With DFT (r2SCAN), we obtain for a sheet of SnSSe (remark: doubtful) an electron affinity χ of 5.06 eV. Calculations on ThNi₂H₂ [#191] with SevenNet-0 (machine-learned potential) yield an atomic volume of 11.4 Å³/atom. As measured, it has a volume of 10.25 Å³/atom (diffraction). Calculations on SnSi₄CGe₄ [#8] ((001)-plane biaxial strain: +0.8%) with DFT (r2SCAN) yield an atomic volume of 20.0 Å³/atom. Calculations on cubic CsPbF₃ with DFT (PBE) yield an atomic volume of 23.5 Å³/atom. In the lab, it shows a volume of 22.12 Å³/atom (diffraction). With PBE+D3, we obtain for GaB₁₂C₂ [#166] (uniaxial strain ε = +2.4% along [0001]) (remark: doubtful: the average over energy may be far from the value at the Fermi level itself, and can even change the other way) a mean density of states in a window of roughly ±0.4 eV centred on EF of 0.128 states/eV per atom. Calculations on 1T-Sc₂CCl₂ [#164] with rVV10 yield a ρ_calc of 3.140 g/cm3, a nearest-neighbor distance averaged over all atoms of 2.448 Å, a unit cell dimension a of 3.451 Å, a c lattice constant of 8.859 Å and an average nearest-neighbor distance at the 3-coordinate Sc site of 2.344 Å. In experiments on it, a = 3.399, c = 8.858 Å (1T). With hybrid DFT (HSE06), we obtain for BaCaAl8 [Cmmm] (on the lattice of BaSrAl8) a computed Eg of 0.00 eV. Calculations on Si₆C₅Ge [#156] with r²SCAN+rVV10 yield an E_f of -0.10 eV per atom. Calculations on Al2AsSb [R3m] (-1% uniaxial strain along [11-20]) with DFT (PBEsol) yield a strain energy of 0.740 meV/atom and a longitudinal stress in uniaxial tension (+) or compression (−) of -0.893 GPa. Calculations on PtNi₃SiGe₃ [#6] with SevenNet-l3i5 (machine-learned potential) (remark: without LO-TO splitting) yield a highest phonon wavenumber at q = 0 (without LO–TO splitting) of 315 cm⁻¹. Calculations on HfCr₃N₄ [#65] with MACE-MPA-0 (machine-learned potential) yield an E_f of -0.75 eV per atom. With Vashishta (force field), we obtain for 3C-SiC [#216] (under uniaxial strain of +3% in the [110] direction, other dimensions fixed) a strain energy of 10.96 meV/atom and a longitudinal stress in uniaxial tension (+) or compression (−) of 10.92 GPa. With DFT (PBEsol), we obtain for Ti2NbAlC2 [P3m1] (at 6 GPa) a computed Eg of 0.00 eV. With RPBE, we obtain for A15 Nb₃Ge [#223] a mean density of states in a window of roughly ±0.2 eV centred on EF of 1.366 states/eV per atom. With DFT (r2SCAN), we obtain for Mg₃As₂ [#224] ((001)-plane biaxial strain: +2.4%) a computed Eg of 0.92 eV. Measurements on unstrained Mg3As2 (cubic, Ia-3) find a band gap of 2.6 eV. With r²SCAN+rVV10, we obtain for SnCdO₂ [#99] a computed Eg of 0.74 eV. With r²SCAN+rVV10, we obtain for AlSb ((001)-plane biaxial strain: -4.5%, cell clamped out of plane) an electron effective mass of 0.30 m_e. In the lab, unstrained AlSb (zincblende, F-43m) shows an electron mass of 0.39 m_e (X minimum). Calculations on In₂Al₃P₃As₂ [#160] with RPBE yield an electron effective mass of 0.10 m_e. Calculations on Pb3C2Ge [P3m1] (at 3 GPa) with DFT (PBEsol) yield an atomic volume of 20.9 Å³/atom. With HSE03, we obtain for GeSiC₂ [#186] a computed direct band gap of 3.990 eV. With RPBE+SOC, we obtain for L12 Pt₃Sn a mean density of states in a window of roughly ±0.2 eV centred on EF of 0.293 states/eV per atom and a ⟨vF⟩ of 2.524 10⁵ m/s. With SevenNet-0 (machine-learned potential), we obtain for B2 MgAg [#221] ((111)-plane biaxial strain: -0.75%) an atomic volume of 18.5 Å³/atom. In the lab, unstrained MgAg (Pm-3m) shows a volume of 18.00 Å³/atom (diffraction). Calculations on FeV₄TaO₁₂ [#65] with PET-OMat-S (machine-learned potential) (remark: not the ground state) yield a GH of 101.2 GPa, an E_VRH of 262.6 GPa, a Poisson's ratio (Voigt–Reuss–Hill average) of 0.298, a longitudinal sound velocity vl (polycrystalline) of 8.029 km/s, a transverse elastic wave velocity in the polycrystal of 4.306 km/s and a Debye characteristic temperature from elastic data of 649.8 K. Calculations on C₃Si₂ [#160] ((0001)-plane biaxial strain: +1%) with MEAM (force field) yield an atomic volume of 9.0 Å³/atom.